With WC, we obtain for orthorhombic NiCo7 (Pmm2, orthorhombic) (+1.5% (001) biaxial strain) a magnetic moment of 1.50 μB/atom.
Calculations on TiSiO4 (F-43m) with SevenNet-0+D3(BJ) (machine-learned potential) yield a bulk modulus of 119 GPa.
With rev-vdW-DF2, we obtain for hexagonal BiZnPbCl (P-6m2, hexagonal) (in the PbZnBiBr lattice) a density of states within about 0.2 eV of the Fermi level of 0.290 states/eV per atom.
With vdW-DF, we obtain for rhombohedral V2Sr3O8 (R-3m, rhombohedral) (+2.4% uniaxial deformation along [0001]) an electron effective mass of 2.30 m_e.
Calculations on PtPdSi2 (Pmn21) (+3.38% shear strain between [001] and [100]) with DFT-PBE yield a density of states within about 0.2 eV of the Fermi level of 0.237 states/eV per atom.
With DFT-PBE, we obtain for monoclinic Ti2WTa4C7 (Cm, monoclinic) (remark: doubtful: the average over energy may be far from the value at the Fermi level itself, and can even change the other way) a density of states within about 0.4 eV of the Fermi level of 0.323 states/eV per atom.
Calculations on trigonal TaC (P3m1, trigonal) (pressurized to 4 GPa) with DFT-PBEsol yield a volume of 13.5 Å³/atom. As measured, TaC (Fm-3m) at ambient pressure has a volume of 11.04 Å³/atom (diffraction).
With DFT-PBEsol, we obtain for spinel MgGa2O4 (Fd-3m) (-3% biaxial strain in the (001) plane) (remark: doubtful) a hole mass (harmonic mean over directions) of 1.387 m_e.
With DFT-PBE, we obtain for tetragonal PtFe2Ru (P4/mmm, tetragonal) (remark: not the ground state; doubtful: it relaxed to a cell whose proportions differ from the given one's by over 8%) a volume of 13.7 Å³/atom.
Calculations on trigonal InGa2N3 (P3m1, trigonal) with DFT (LDA) yield a volume of 12.6 Å³/atom.
With PBE+D3(BJ), we obtain for hexagonal MoSeTe (P-6m2, hexagonal) a formation energy of -0.45 eV/atom.
With DFT-PBE, we obtain for tetragonal Ni2YSi2 (I4/mmm, tetragonal) a volume of 15.1 Å³/atom. Experiment gives Ni2YSi2 (I4/mmm) a volume of 14.97 Å³/atom (diffraction).
Calculations on GeSi3C4 (P3m1) (+1.5% uniaxial strain along [0001], other dimensions held) with HSE06@PBE yield a computed smallest direct gap of 4.341 eV.
With DFT-PBEsol, we obtain for orthorhombic BiCoMn (Pnma, orthorhombic) a volume of 16.8 Å³/atom.
With DFT-r2SCAN, we obtain for ZnAl2SnO6 (P-3m1) (remark: doubtful: it includes the strain energy of another functional's geometry) a formation energy of -2.36 eV/atom.
With DFT-r2SCAN, we obtain for orthorhombic Re3B (Cmcm, orthorhombic) (pressurized to 5 GPa) a volume of 12.2 Å³/atom. As measured, Re3B (Cmcm) at ambient pressure has a volume of 12.21 Å³/atom (diffraction).
Calculations on tetragonal Al2PtTa (I4/mmm, tetragonal) with DFT-PBE (remark: doubtful: it includes the strain energy of another functional's geometry) yield a formation energy of -0.29 eV/atom.
With DFT-PBE, we obtain for orthorhombic In2ClBr (Amm2, orthorhombic) a computed band gap of 0.73 eV.
With DFT-PBEsol, we obtain for AgCu2Sn (R3m) (at 2 GPa) a density of states within about 0.2 eV of the Fermi level of 0.217 states/eV per atom.
With PET-OMat-S+D3(BJ) (machine-learned potential), we obtain for orthorhombic HfGe2TiO8 (Pmm2, orthorhombic) (+1% uniaxial deformation along [010]) a volume of 11.3 Å³/atom.
With DFT-PBE, we obtain for TaVO5 (Pm) (at 1.5 GPa) a computed band gap of 1.00 eV.
With DFT-r2SCAN, we obtain for tetragonal Ga4Pt4YLa (P4mm, tetragonal) (pressurized to 8 GPa) a volume of 17.9 Å³/atom.
Calculations on Mg2ZnO3 (C2/m) with DFT-PBEsol yield a lattice constant a of 9.930 Å, a lattice constant b of 2.994 Å, a lattice constant c of 8.459 Å, a density of 4.731 g/cm³, a mean distance to the nearest neighbour of 2.103 Å and a β of the conventional cell of 115.3 °.
With HSE06@PBE, we obtain for BaAlBO3F2 (P-62c) (+1.5% uniaxial strain along [0001], other dimensions held) a computed smallest direct gap of 8.271 eV. Experimentally, unstrained BaAlBO3F2 (P-62c) has an optical gap of 7.52 eV (UV absorption edge).
With DFT-PBEsol, we obtain for trigonal InBN2 (P3m1, trigonal) a volume of 10.4 Å³/atom.
Calculations on monoclinic Mo2Ta2Se7Te (Pm, monoclinic) with PET-OMAD-S (machine-learned potential) (remark: doubtful: it includes the strain energy of another functional's geometry) yield a formation energy of -0.69 eV/atom.
With DFT-PBEsol, we obtain for rock-salt SnTe (Fm-3m) (+2% biaxial strain in the (110) plane) a volume of 31.7 Å³/atom. Experiment gives unstrained SnTe (Fm-3m) a volume of 31.55 Å³/atom (diffraction).
Calculations on hexagonal In2AsBr (P-6m2, hexagonal) with DFT (LDA) (remark: doubtful: it includes the strain energy of another functional's geometry) yield a formation energy of -0.17 eV/atom.
With SevenNet-l3i5 (machine-learned potential), we obtain for Y2TiAlO6 (P4/mmm) a lowest optical phonon at the zone centre (negative if imaginary) of -258.9 cm⁻¹.
Calculations on tetragonal Hf2AgSb3 (P-4m2, tetragonal) with DFT-PBEsol yield a density of states within about 0.2 eV of the Fermi level of 0.490 states/eV per atom, a shear modulus (Hill average) of 44.43 GPa, a Young's modulus (Hill average) of 116.7 GPa, an elastic constant C11 of 147.2 GPa, an elastic constant C12 of 97.19 GPa and an elastic constant C13 of 68.93 GPa.
With DFT (LDA), we obtain for IrCu2Al (R3m) (on the lattice of AgCu2Al) a computed band gap of 0.00 eV.
Calculations on orthorhombic GeSi7 (Pmm2, orthorhombic) with SevenNet-l3i5 (machine-learned potential) yield a bulk modulus of 89 GPa.